Simulation summary

Fe8CoNi3 (P-3m1) | GGA-PBE | net magnetic moment μ 1.81 Bohr magnetons per atom
KLaAl2As2 (Pm) | HSE06@PBE (remark: doubtful: the step to a band edge, which was taken from another method's bands, may not hold here) | theoretical Eg^dir 0.432 eV
zincblende GaSb, on the lattice of GaBi | GGA-PBE | GH 24.46 GPa | VRH Young's modulus 56.28 GPa | single-crystal elastic constant C11 51.94 GPa | single-crystal elastic constant C44 29.14 GPa | Poisson's ratio νH in the Hill approximation 0.150 | vL (polycrystal) 3.576 km s⁻¹; vs measured: unstrained GaSb (F-43m): shear modulus 34.2 GPa (isotropic average of measured elastic constants), longitudinal speed of sound 4.26 km/s (298 K); unstrained GaSb (cubic, F-43m): C11 88.34 GPa; unstrained GaSb (sphalerite, F-43m): Poisson's ratio 0.3; unstrained GaSb (zincblende, F-43m): Young's modulus 88 GPa (isotropic polycrystal average), C44 43.3 GPa (single crystal)
ScSe (Fm-3m), on the lattice of ScS | GGA-PBEsol | bulk elastic modulus 162 GPa
AuNi3Sn4 (P2/m) | RPBE | mean atomic volume 19.4 Å³/atom
Mo3InTe3 (P6_3/m), +0.5% biaxial strain in the (11-20) plane | GGA-PBEsol | mean atomic volume 24.7 Å³/atom
InGaZnO4 (R3m), -2% uniaxial strain along [11-20] | GGA-PBEsol | cell length c 25.94 Å | theoretical density 6.399 g/cm³ | ⟨dNN⟩ 1.980 Å | shortest Ga–neighbor distance in the first coordination shell 1.902 Å | maximum first-shell bond length around gallium 1.979 Å | average lateral strain 0.698 %; vs measured: InGaZnO4 (amorphous): density 5.9 g/cm³ (film, X-ray reflectivity)
Ga3AlAs4 (Pm) | GGA-PBEsol | theoretical Eg^dir 0.671 eV; vs measured: Ga0.75Al0.25As (alloy, F-43m): band gap 1.81 eV (film, 300 K, direct, reflectivity)
CrN (I4/mmm), -0.5% biaxial strain in the (001) plane | LDA | theoretical bandgap 0.00 eV
CrMn2Si6 (C222) | GGA-PBE | mean atomic volume 11.8 Å³/atom
ordered Sc0.6In0.4N (R-3m), at 2 GPa | GGA-PBE | theoretical Eg^dir 1.843 eV
BaSrZr2O6 (P4/mmm), +2% biaxial strain in the (001) plane | r²SCAN | electron effective mass 0.53 mₑ
W (Fm-3m) | PET-MAD-S 1.6 (machine-learned potential) | mean atomic volume 16.1 Å³/atom; vs measured: W (Im-3m): volume 15.85 Å³/atom (diffraction)
Ti4MoN5 (C2/m), -2% biaxial strain in the (001) plane | GGA-PBEsol | mean atomic volume 9.2 Å³/atom
InGaO3 (R3c), +0.8% uniaxial strain along [11-20] | SevenNet-l3i5 (machine-learned potential) | mean atomic volume 11.5 Å³/atom; vs measured: unstrained InGaO3 (P63/mmc): volume 11.42 Å³/atom (diffraction)
MoWCO (P3m1) | GGA-PBE (remark: without LO-TO splitting) | highest-frequency Γ mode without LO–TO splitting 789 cm⁻¹